Computed values

YAsO₃ (space group R3m); r²SCAN+D3(BJ)-ATM (remark: without LO-TO splitting); highest zone-center phonon frequency 752 cm⁻¹
Sr2LaTaO6 (space group C2/m); r2SCAN; mean electron effective mass 0.80 electron masses
La2Zn3Ge (space group Pmm2); r²SCAN+SOC; density of states within about 0.2 eV of the Fermi level 0.833 states/eV per atom
AlPO4 (space group P21), -1.2% biaxial strain in the (001) plane; PBEsol; volume 15 Å³ per atom [lab value: unstrained AlPO4 (P3121): volume = 12.89 Å³/atom (diffraction)]